fcc hafnium
functional: DFT (LDA)
calculated band-gap energy: 0.00 eV
observed: Hf (phase not stated): band gap 0 eV (a metal, no gap)

rutile tin dioxide
functional: GW (G0W0 from PBE)
calculated band-gap energy: 2.18 eV
observed: band gap 3.6 eV (tetragonal)

Na4I3Cl (Pm-3m)
functional: DFT-PBE
average volume per atom: 32.1 Å3/atom

K$_2$Mg$_2$SbP (Imma)
functional: DFT-PBEsol
bulk modulus: 25 GPa

Pt (Fm-3m), at 6 GPa
functional: DFT (r2SCAN)
room-temperature resistivity: 9.1 μΩ cm
observed: Pt (Fm-3m) at ambient pressure: resistivity 10 μΩ cm (bulk)

alpha-MgH2 (P42/mnm), at 7.5 GPa
functional: PW91
average volume per atom: 9.0 Å3/atom
observed: MgH2 (P42/mnm) at ambient pressure: volume 10.27 Å³/atom (diffraction)

PtRhCu$_2$ (I$\bar{4}$m2), on the lattice of PtAgCu2
functional: DFT-PBE
magnetic moment per atom: 0.23 Bohr magnetons per atom

PbTiS3 (P4mm)
functional: MACE-MPA-0 (machine-learned potential)
ΔH$_f$: -0.88 eV atom⁻¹

ZrTiGe (R3m)
functional: LDA (VWN)
DOS within ~0.2 eV of E$_F$: 0.543 states/eV per atom
Fermi-surface average of v$_F$: 2.188 10⁵ m/s

TaMo$_2$ (P$\bar{3}$m1), on the lattice of WMo2
functional: DFT-PBEsol
300 K lattice-scattering resistivity in the basal plane: 4.005 μΩ cm
e-ph resistivity at room temperature (I ∥ c): 3.788 μΩ cm
λ: 0.243
conduction-electron mean free path at room temperature: 19.22 nm

GaBP$_2$ (P3m1)
functional: PBEsol+D3(BJ)
ΔH$_f$: -0.10 eV atom⁻¹

cubic zinc selenide, +2% uniaxial strain along [001], other dimensions held
functional: PET-OMat-S (machine-learned potential)
strain-induced change in total energy: 2.335 meV atom⁻¹
uniaxial stress σ (positive in tension): 1.563 GPa

InAlN2 (Pmc21)
functional: DFT-PBEsol
theoretical density: 5.527 g/cm^3
nearest-neighbor distance averaged over all atoms: 1.958 Å
cell length a: 3.295 Å
lattice constant b: 5.760 Å
c: 5.376 Å
average distance from the In site to its 4 nearest neighbors: 2.151 Å

fluorite CdF2 (Fm-3m), +2.4% biaxial strain in the (001) plane, other dimensions held
functional: HSE06@PBE
calculated min. direct gap: 5.484 eV
observed: unstrained CdF2 (Fm-3m): smallest direct gap 8.4 eV

zircon-type hafnium silicate
functional: DFT-PBEsol
cell length a: 6.561 Å
c: 5.961 Å
theoretical density: 7.003 g/cm^3
nearest-neighbor distance averaged over all atoms: 1.710 Å
observed: a = 6.581, c = 5.967 Å, density 6.97 g/cm³ (hafnon, calculated from X-ray cell, synthetic)

LiScS$_2$ (R$\bar{3}$m), +2.25% uniaxial strain along [1-100]
functional: DFT-PBEsol
average volume per atom: 17.5 Å3/atom

HfZrTi$_2$N$_4$ (P4/mmm)
functional: PET-OMat-S (machine-learned potential)
bulk modulus: 258 GPa

Bi$_2$O$_2$S (bismuth oxysulfide) (P$\bar{3}$m1)
functional: PET-OMAD-S (machine-learned potential)
bulk modulus: 102 GPa

Cs$_3$Bi (cesium bismuthide) (Fm$\bar{3}$m)
functional: PBE+D3
remark: doubtful: the gap is so narrow that the bands may be inverted
m$_e$*: 0.11 m₀

delta-TiH2 (Fm-3m), at 2 GPa
functional: DFT-PBE
remark: without LO-TO splitting
maximum zone-center phonon frequency (no LO-TO splitting): 1304 cm^-1

La$_3$ScAs$_4$ (Pm$\bar{3}$m)
functional: DFT-PBEsol
bulk modulus: 73 GPa

cubic boron nitride, +1.2% uniaxial strain along [110]
functional: non-SCC DFTB (tight binding)
average volume per atom: 6.4 Å3/atom
observed: unstrained BN (F-43m): volume 5.91 Å³/atom (diffraction)

AlB2-type YB2 (P6/mmm)
functional: DFT-PBEsol
θ$_D$ from elastic constants: 799.7 K

hexagonal molybdenum phosphide
functional: DFT (r2SCAN)
lowest q = 0 optical phonon frequency ν$_{opt}$ (minus sign if imaginary): 398.9 cm^-1
300 K lattice-scattering resistivity in the basal plane: 12.53 μΩ cm
e-ph resistivity at room temperature (I ∥ c): 9.092 μΩ cm
λ: 0.278
conduction-electron mean free path at room temperature: 10.64 nm

YIr2Si2 (I4/mmm)
functional: PBEsol+SOC
calculated band-gap energy: 0.00 eV
observed: YIr2Si2 (P4/nmm): band gap 0 eV (a metal, no gap)

InGaN$_2$ (R$\bar{3}$m), -1% biaxial strain in the (0001) plane
functional: PET-OMat-S (machine-learned potential)
strain-induced change in total energy: 2.889 meV atom⁻¹
mean in-plane stress (negative in compression): -4.129 GPa

SrPbW$_2$O$_8$ (I$\bar{4}$)
functional: DFT-PBEsol
m$_e$*: 1.42 m₀

LaAgPb$_2$ (P4/nmm)
functional: DFT-PBEsol
theoretical density: 10.29 g/cm^3
nearest-neighbor distance averaged over all atoms: 3.131 Å
cell length a: 4.674 Å
c: 9.769 Å
mean radius of the first coordination shell around the lead site: 3.262 Å

3C-silver, at 4.5 GPa
functional: DFT-PBEsol
Fermi-surface average of v$_F$: 14.28 10⁵ m/s
direction-averaged ω$_p$: 9.347 eV
mean ρ$_0$ × λ over crystal directions: 8.172 10⁻¹⁶ Ω m²
observed: Ag (Fm-3m) at ambient pressure: plasma energy 9.01 eV

BeTe (beryllium telluride) (F$\bar{4}$3m), at 2 GPa
functional: DFT-PBEsol
bulk modulus: 68 GPa
observed: BeTe (F-43m) at ambient pressure: bulk modulus 66.8 GPa

In$_3$GaN$_4$ (R$\bar{3}$m)
functional: LAK
m$_e$*: 0.11 m₀

TiTa$_2$C$_3$ (P$\bar{3}$m1)
functional: DFT-PBE
DOS within ~0.2 eV of E$_F$: 0.302 states/eV per atom